Simulation summary

Task: estimate the MACE-MPA-0 (machine-learned potential) result for BaSrMgAs₂ (space group Cmc2₁) (at a pressure of 1 GPa).
Answer: V/N 30 A^3/atom

Q: What does HSE12 give for AcSCl (space group F4̄3m) (under biaxial strain of +1% in the (111) plane)?
A: The calculated bandgap is 5.1 eV.

Q: What does rVV10 give for Zr₂S₂SeTe (space group P3m1)?
A: The DOS within ~0.2 eV of EF is 0.235 states/eV per atom.

Task: estimate the r2SCAN+D3(BJ)-ATM result for Na (space group Im3̄m) (under biaxial strain of -2.25% in the (111) plane).
Answer: DOS within ~0.2 eV of EF 0.428 states/eV per atom, mean carrier speed at the Fermi energy 11.33 10⁵ m/s, direction-averaged Drude plasma frequency 6.287 eV, ab-plane unscreened plasma frequency 6.295 eV, bare c-axis plasma frequency ωp,c 6.271 eV and orientationally averaged ρλ figure of merit 13.70 10⁻¹⁶ Ω m²
As measured, unstrained Na (Im-3m) has a plasma energy of 5.91 eV (from optical plasma edge, core polarisation neglected).

Q: What does HSE06 give for PbO₂ (space group C2/m) (under uniaxial strain of +2% in the [010] direction) (remark: doubtful)?
A: The calculated direct gap Eg,dir is 0.968 eV.

Q: What does HSE06 give for Ga₄AlBN₆ (space group R3) (at a pressure of 8 GPa)?
A: The a is 5.254 angstrom, the c-axis lattice parameter is 14.75 angstrom, the mass per unit volume is 5.661 g cm⁻³, the mean NN distance is 1.760 angstrom, the minimum first-shell distance around Ga is 1.858 angstrom and the distance from Ga to its farthest first-shell neighbor is 1.962 angstrom.

Q: What does PBEsol give for RbLiCdO₂ (space group C2/m) (under biaxial strain of +3% in the (001) plane)?
A: The V/N is 17 A^3/atom.

Task: estimate the SCAN+rVV10 result for AlZrSiN (space group P63mc).
Answer: DOS within ~0.2 eV of EF 0.557 states/eV per atom

Q: What does SCAN+rVV10 give for CoSnPb (space group Ima2)?
A: The ΔHf is 0.2 eV/atom.

Q: What does r2SCAN give for Sc₃Bi₂AgSe₈ (space group R3m)?
A: The lowest optical-branch frequency at the BZ center (negative for an imaginary mode) is 46.88 cm^-1.

Q: What does rev-vdW-DF2 give for Hf2ZrTi3N6 (space group C2/m) (-1.6% uniaxial strain along [100])?
A: The DOS within ~0.4 eV of EF is 0.394 states/eV per atom.

Task: estimate the r2SCAN+SOC result for Li₂ZnSnS₃Se (space group P1).
Answer: harmonic average of the effective mass of holes over crystal directions 0.592 m_e

Task: estimate the PBEsol result for Pt5InGa (space group P4/mmm).
Answer: bulk modulus B0 207 GPa

Task: estimate the rigid-ion Morse (force field) result for Zn2GeO4 (space group Imma).
Answer: V/N 10 A^3/atom
Measurements on Zn2GeO4 (R-3) find a volume of 13.41 Å³/atom (diffraction).

Q: What does optB86b-vdW give for La₂Pt₂SbAs (space group C2/m)?
A: The DOS within ~0.4 eV of EF is 0.405 states/eV per atom.

Task: estimate the LDA result for RbK2P (space group Fm-3m).
Answer: calculated direct gap Eg,dir 1.231 eV

Q: What does SevenNet-l3i5 (machine-learned potential) give for AgHg₂AlSe₄ (space group I4̄2m)?
A: The bulk modulus B0 is 45 GPa.

Task: estimate the HISS result for KYS₂ (space group P3̄m1).
Answer: calculated direct gap Eg,dir 4.593 eV

Q: What does AM05 give for Rh2FeAl (space group P4/mmm)?
A: The DOS within ~0.2 eV of EF is 0.748 states/eV per atom, the mean carrier speed at the Fermi energy is 2.432 10⁵ m/s, the spin polarization near EF is -76.38 % and the largest atomic spin magnetic moment is 3.171 μB.

Task: estimate the mBJ result for Ca₂AgSb (space group Fm3̄m) (remark: doubtful: the gap is so narrow that the bands may be crossed or inverted).
Answer: calculated direct gap Eg,dir 0.100 eV

Q: What does PBEsol give for CuSn₂ (space group Pnnm) (at the lattice parameters of AuSn₂)?
A: The lowest optical-branch frequency at the BZ center (negative for an imaginary mode) is 43.78 cm^-1.

Q: What does r2SCAN give for CsKGaInCl6 (space group R3)?
A: The mass per unit volume is 3.126 g cm⁻³, the mean NN distance is 2.652 angstrom, the a is 7.678 angstrom, the c-axis lattice parameter is 17.77 angstrom and the mean distance between the gallium site and the 6 closest atoms is 2.392 angstrom.

Task: estimate the HSE06 result for YZrB₄ (space group P6/mmm) ((1+1) SL).
Answer: DOS within ~0.4 eV of EF 0.190 states/eV per atom, G_VRH 210.6 GPa, isotropic Young's modulus in the Voigt–Reuss–Hill (VRH) scheme 472.3 GPa, second-order elastic constant C11 504.3 GPa, second-order elastic constant C12 42.66 GPa and second-order elastic constant C13 92.96 GPa

Q: What does vdW-DF-cx give for Co2GeS4 (space group I-42m) (on the lattice of Mn2GeS4)?
A: The net magnetic moment μ is 0.0 Bohr magnetons per atom.

Task: estimate the r2SCAN+SOC result for BaScAu₂Ga₂ (space group P3̄m1).
Answer: DOS within ~0.2 eV of EF 0.483 states/eV per atom

Task: estimate the PBEsol result for AgInTe₂ (space group R3m).
Answer: DOS within ~0.2 eV of EF 0.183 states/eV per atom, mean carrier speed at the Fermi energy 3.591 10⁵ m/s, G_VRH 10.59 GPa, isotropic Young's modulus in the Voigt–Reuss–Hill (VRH) scheme 29.34 GPa, second-order elastic constant C11 62.37 GPa and second-order elastic constant C12 43.27 GPa

Q: What does optB88-vdW give for BaZnSi (space group P6̄m2)?
A: The ΔHf is -0.4 eV/atom.

Q: What does LDA give for CdAs₂PbO₆ (space group R3)?
A: The harmonic average of the effective mass of holes over crystal directions is 3.155 m_e.

Q: What does r2SCAN give for AcBr2I (space group Cmcm) (+3% uniaxial strain along [010], other dimensions held)?
A: The mean NN distance is 3.254 angstrom, the minimum first-shell distance around Br is 3.202 angstrom and the distance from Br to its farthest first-shell neighbor is 4.037 angstrom.

Task: estimate the r2SCAN result for tetragonal WO₃ (space group P4/ncc) (under uniaxial strain of +3% in the [110] direction) (remark: doubtful).
Answer: minimum first-shell distance around O 1.744 angstrom

Q: What does MACE-MPA-0 (machine-learned potential) give for HfIn₅Pt₄ (space group C2/m)?
A: The polycrystalline transverse sound velocity is 1.710 km/s and the ΘD (elastic) is 208.3 K.

Task: estimate the PBEsol result for WPtCu (space group P4/nmm) (under biaxial strain of -2% in the (110) plane) (remark: without LO-TO splitting).
Answer: highest optical phonon frequency at Γ 252 cm^-1